formula, symmetry, system, functional, remark, result, observed
monoclinic magnesium zinc oxide MgZn6O7, "C2/m, monoclinic", -, DFT (LDA), doubtful, directionally averaged hole effective mass (harmonic mean) 0.836 m_e, -
body-centered cubic molybdenum, -, -, RPBE, -, electronic density of states near the Fermi level (within about 0.2 eV) 0.635 states/eV per atom; mean magnitude of the group velocity on the Fermi surface 7.679 10⁵ m/s; ħω_p (directional average) 8.364 eV; orientation-averaged ρλ product 6.219 10⁻¹⁶ Ω m², "plasma energy = 7.46 eV (Drude fit by eye to infrared optical constants); Mo (Im-3m): product of resistivity and mean free path = 6.2 10⁻¹⁶ Ω m² (film, 295 K, by Fuchs' model, Fuchs-Sondheimer fit of resistivity against thickness)"
zincblende gallium monophosphide, -, -, PBEsol+D3(BJ), -, average electron effective mass 0.29 m_e, "electron mass = 0.25 m_e (n-type, cyclotron mass, B along [100], pulsed-field cyclotron resonance)"
cubic V-Fe-Sn compound VFe2Sn, "Fm-3m, cubic", -, SevenNet-0 (machine-learned potential), not the ground state, ΔE_f -0.06 eV/atom, -
monoclinic Ga4As3P, "Cm, monoclinic", -, DFT-PBEsol, -, volume per atom 22.0 Å³/atom, -
CaMnC2O6, R-3, on the lattice of CaMgC2O6, mBJ, doubtful, directionally averaged hole effective mass (harmonic mean) 4.934 m_e, -
SnGe, R-3m, +1.5% biaxial strain in the (0001) plane, DFT-PBEsol, -, strain energy per atom 4.096 meV per atom; average in-plane stress (σ_xx + σ_yy)/2 (tensile > 0) 1.650 GPa, -
orthorhombic Ru-Pt compound Ru3Pt, "Pmm2, orthorhombic", -, DFT (LDA), -, electronic density of states near the Fermi level (within about 0.2 eV) 1.085 states/eV per atom; mean magnitude of the group velocity on the Fermi surface 3.873 10⁵ m/s, -
monoclinic PtPdGeSi, "Pm, monoclinic", -1.5% isotropic strain within the (100) plane, DFT-PBE, -, Fermi-level density of states 0.265 states/eV per atom; strain energy per atom 4.442 meV per atom; average in-plane stress (σ_xx + σ_yy)/2 (tensile > 0) -3.091 GPa, -
monoclinic SnSi5C2, "Cm, monoclinic", -, DFT-r2SCAN, -, electronic density of states near the Fermi level (within about 0.2 eV) 0.052 states/eV per atom, -
TiNbCSi, R3m, -, DFT (LDA), -, electronic density of states near the Fermi level (within about 0.2 eV) 0.595 states/eV per atom; mean magnitude of the group velocity on the Fermi surface 4.053 10⁵ m/s, -
monoclinic W3Nb2C2N3, "Pm, monoclinic", +2% isotropic strain within the (010) plane, DFT (LDA), -, electronic density of states near the Fermi level (within about 0.2 eV) 0.168 states/eV per atom; average in-plane stress (σ_xx + σ_yy)/2 (tensile > 0) 15.71 GPa, -
orthorhombic titanium tungsten oxide TiWO5, "Pmn2_1, orthorhombic", [010] axis strained uniaxially by +2%, DFT-r2SCAN, -, calculated bandgap energy 1.79 eV, -
monoclinic Sr-Pd-In compound Sr2Pd2In, "C2/c, monoclinic", [001] axis strained uniaxially by +0.8%, DFT-r2SCAN, -, volume per atom 25.7 Å³/atom, unstrained Sr2Pd2In (C2/c): volume = 25.54 Å³/atom (diffraction)
Ti3O5, C2/m, +0.5% biaxial strain in the (100) plane, DFT-r2SCAN, -, lattice constant a 9.689 angstrom; lattice parameter b 3.850 angstrom; c-axis length 9.372 angstrom; mass density 4.250 g cm⁻³; nearest-neighbor distance averaged over all atoms 1.946 angstrom; min. O–1NN distance 1.881 angstrom, "Ti3O5 (beta, monoclinic, C2/m): a = 9.753, b = 3.8, c = 9.444 Å (X-ray powder diffraction, on the paper's own axes); unstrained Ti3O5 (monoclinic, C2/m): density = 4.24 g/cm³ (X-ray density)"
rhombohedral Si5C3Ge2, "R3m, rhombohedral", -, GFN1-xTB (tight binding), doubtful: it relaxed to a cell whose proportions differ from the given one's by over 8%, electronic density of states near the Fermi level (within about 0.2 eV) 0.116 states/eV per atom, -
monoclinic manganese iron vanadium oxide MnFeV4O12, "C2, monoclinic", -, PBE+U, -, lattice constant a 10.29 angstrom; lattice parameter b 9.258 angstrom; c-axis length 5.952 angstrom; cell angle beta (conventional cell) 110.7 degrees, -
orthorhombic SnSi3C4, "Amm2, orthorhombic", -, DFT-PBEsol, -, calculated bandgap energy 0.76 eV, -
bronze-phase titanium(IV) oxide, -, [010] axis strained uniaxially by +1%, DFT-PBE, -, lattice constant a 12.24 angstrom; lattice parameter b 3.797 angstrom; c-axis length 6.609 angstrom; mass density 3.610 g cm⁻³; nearest-neighbor distance averaged over all atoms 1.869 angstrom; min. Ti–1NN distance 1.777 angstrom, "TiO2 (C2/m): a = 12.179, b = 3.741, c = 6.525 Å (powder, diffraction, on the paper's own axes); unstrained TiO2 (TiO2(B), monoclinic, C2/m): density = 3.73 g/cm³"
SnHfSeS3, -, "two-dimensional crystal, uniaxial strain of +1.6% in the sheet plane, transverse to the shortest primitive vector", DFT-PBE, -, ionisation energy 6.47 eV, -
orthorhombic iron nickel boride FeNiB2, "Imma, orthorhombic", +3% isotropic strain within the (001) plane, SevenNet-l3i5 (machine-learned potential), -, strain energy per atom 14.02 meV per atom; average in-plane stress (σ_xx + σ_yy)/2 (tensile > 0) 9.300 GPa, -
Pt4PbBi2Sb, Pmm2, -, SevenNet-l3i5 (machine-learned potential), -, G_VRH 25.90 GPa; VRH-averaged elastic modulus E 71.52 GPa, -
orthorhombic tantalum niobium oxide TaNbO5, "Pmm2, orthorhombic", "+2.25% shear, axes [100] and [001]", DFT-r2SCAN, -, strain energy per atom 1.314 meV per atom; σ_shear 1.345 GPa, -
tetragonal Mn-Fe-Ni compound MnFeNi6, "P4/mmm, tetragonal", +1.2% isotropic strain within the (110) plane, MACE-MPA-0 (machine-learned potential), -, strain energy per atom 3.788 meV per atom; average in-plane stress (σ_xx + σ_yy)/2 (tensile > 0) 4.414 GPa, -